Simulation summary

[RPBE] MgNi3C (Pm-3m): lattice constant a = 3.851 Å; vs measured: a = 3.811 Å (cubic antiperovskite)
[PBEsol] ThMn12-type Be12Ti: lattice constant a = 7.291 Å, lattice constant c = 4.136 Å; vs measured: a = 7.35, c = 4.19 Å (D2b, alternative cell to larger D2a cell)
[HSE06] marcasite-type RuSb2 (Pnnm): lattice constant a = 5.941 Å, lattice constant b = 6.677 Å, lattice constant c = 3.178 Å; vs measured: a = 5.951, b = 6.674, c = 3.179 Å (X-ray diffraction, on the paper's own axes)
[RPBE] defect chalcopyrite Ga2HgSe4: lattice constant a = 5.998 Å, lattice constant c = 11.166 Å; vs measured: a = 5.715, c = 10.78 Å (defect chalcopyrite, 298 K)
[OFR2] rock-salt TmAs (Fm-3m): lattice constant a = 5.670 Å; vs measured: a = 5.711 Å (NaCl type)
[vdW-DF2] tetragonal BaC2 (I4/mmm): lattice constant a = 4.458 Å, lattice constant c = 7.308 Å; vs measured: a = 4.4, c = 7.04 Å (CaC2 type)
[BEEF-vdW] monoclinic SnGa4Se7 (Pc): lattice constant a = 7.782 Å, lattice constant b = 6.871 Å, lattice constant c = 13.417 Å, cell angle β = 106.18 degrees; vs measured: a = 7.577, b = 6.666, c = 13.023 Å (293 K, X-ray diffraction, on the paper's own axes)
[RPBE] cubic Sb2O3 (Fd-3m) (remark: it relaxed far from the starting structure): lattice constant a = 13.162 Å; vs measured: a = 11.16 Å (D6_1 (cubic), diffraction)